DFT results

Q: What does OFR2 give for Si5CGe4 (No. 160)?
A: The theoretical band gap is 0.00 eV.

Q: What does MACE-MPA-0 (machine-learned potential) give for FeB (Cmcm) (+2.4% biaxial strain in the (001) plane)?
A: The volume is 8.0 Å³ per atom.
When unstrained FeB (Pnma) is measured, the volume is 8.23 Å³/atom (300 K, diffraction).

Q: What does r2SCAN+D3(BJ) give for SrO4I2 (No. 68)?
A: The lowest optical phonon at the zone centre (negative if imaginary) is 28.45 cm⁻¹.

Q: What does Stillinger-Weber (force field) give for Hg3SSeTe (No. 156)?
A: The bulk modulus is 51 GPa.

Q: What does HSE give for ZnCuTiMg (No. 216) (+3% equibiaxial strain in (110), other strain components zero)?
A: The lowest optical phonon at the zone centre (negative if imaginary) is 102.0 cm⁻¹.

Task: estimate the SevenNet-0 (machine-learned potential) result for V5TiC3 (No. 146) (remark: without LO-TO splitting).
Answer: top optical phonon 647 cm⁻¹

Q: What does GGA-PBEsol give for GaCdRbBr6 (No. 149) (remark: doubtful)?
A: The hole mass (harmonic mean over directions) is 1.919 m_e.

Q: What does rVV10 give for WVS4 (No. 38)?
A: The theoretical band gap is 0.00 eV.

Q: What does HSE give for L12 SnNi3?
A: The density of states within about 0.2 eV of the Fermi level is 0.427 states/eV per atom and the mean Fermi velocity is 2.330 10⁵ m/s.

Q: What does r²SCAN give for Pb3SSe2 (P-3m1) (remark: doubtful)?
A: The mean electron mass is 0.15 electron masses.

Task: estimate the SCAN+rVV10 result for KLi2F3 (Immm) (-0.8% biaxial strain in the (010) plane).
Answer: theoretical smallest direct gap 8.045 eV

Q: What does HSE give for PtRh3Mo4 (No. 42)?
A: The theoretical band gap is 0.00 eV.

Task: estimate the LDA result for ZrHfB2 (No. 123).
Answer: bulk modulus 186 GPa

Q: What does GGA-PBEsol give for Ga3PAsSb (No. 156)?
A: The lowest optical phonon at the zone centre (negative if imaginary) is 45.40 cm⁻¹, the mean lattice thermal conductivity at 300 K is 18.76 W/(m K), the lattice thermal conductivity across the c axis at 300 K is 20.39 W/(m K), the lattice thermal conductivity along the c axis at 300 K is 15.49 W/(m K) and the mean lattice thermal conductivity at 300 K with a single isotope of each element is 19.15 W/(m K).

Task: estimate the rSCAN result for InPO4 (F-43m).
Answer: energy of formation -2.12 eV per atom

Task: estimate the r²SCAN result for Ga2Zn2O5 (No. 160).
Answer: volume 10.9 Å³ per atom

Task: estimate the r²SCAN result for Na2K3RbAs2 (No. 156) (ε = -3% along [11-20], all other strain components zero).
Answer: energy relative to the unstrained cell 3.567 meV/atom and uniaxial stress, positive in tension -1.188 GPa

Task: estimate the optB88-vdW result for ZnHgCd2Se2S2 (No. 25).
Answer: hole mass (harmonic mean over directions) 0.119 m_e

Q: What does GGA-PBEsol give for B4P2AsSb (No. 25) (remark: without LO-TO splitting)?
A: The top optical phonon is 733 cm⁻¹.

Task: estimate the SevenNet-l3i5 (machine-learned potential) result for VFeCoGa (F-43m).
Answer: volume 11.8 Å³ per atom

Task: estimate the OFR2 result for CdHgSe2 (No. 26).
Answer: volume 28.7 Å³ per atom

Q: What does HSE06+D3(BJ) give for NbS2F2 (No. 2) (at 1 GPa)?
A: The lowest optical phonon at the zone centre (negative if imaginary) is 126.0 cm⁻¹.

Task: estimate the GFN1-xTB (tight binding) result for HgCu2BrCl2I (No. 1) (remark: doubtful).
Answer: hole mass (harmonic mean over directions) 4.832 m_e

Task: estimate the MACE-MPA-0+D3(BJ) (machine-learned potential) result for YSbOS2 (No. 129).
Answer: energy of formation -1.85 eV per atom

Q: What does GGA-PBEsol give for ZnRhNiTa (No. 119)?
A: The energy of formation is -0.41 eV per atom.

Q: What does PET-MAD-S 1.6 (machine-learned potential) give for Pb2SrHf2O7 (I4/mmm)?
A: The lowest optical phonon at the zone centre (negative if imaginary) is -102.1 cm⁻¹.

Q: What does r²SCAN give for Al2Cu4HfY (No. 187)?
A: The volume is 16.1 Å³ per atom.

Task: estimate the r²SCAN result for Mg2Cd3S5 (No. 119).
Answer: density 3.738 g/cm³, mean distance to the nearest neighbour 2.490 Å, lattice constant a 4.102 Å, lattice constant c 28.84 Å and mean distance from the Mg site to its 4 nearest neighbours 2.456 Å

Q: What does WC give for Zr2TiGa (P4/mmm) (on the lattice of Zr2TiSn)?
A: The density of states within about 0.2 eV of the Fermi level is 1.023 states/eV per atom.

Q: What does r2SCAN+D3(BJ) give for Ge2STe3 (No. 8)?
A: The lowest optical phonon at the zone centre (negative if imaginary) is 48.23 cm⁻¹.

Task: estimate the rVV10 result for Pt3TeO2Se3 (Cm).
Answer: shear modulus (Hill average) 27.94 GPa, Young's modulus (Hill average) 70.48 GPa, highest zone-centre vibration of the computed cell 439.6 cm⁻¹, Poisson's ratio (Hill average) 0.261, longitudinal speed of sound in a polycrystal 3.068 km/s and transverse speed of sound in a polycrystal 1.744 km/s

Task: estimate the r²SCAN result for Ti2C (No. 63).
Answer: density of states within about 0.2 eV of the Fermi level 0.463 states/eV per atom, Drude plasma energy (mean over directions) 3.210 eV and resistivity times mean free path, ρλ (mean over directions) 17.68 10⁻¹⁶ Ω m²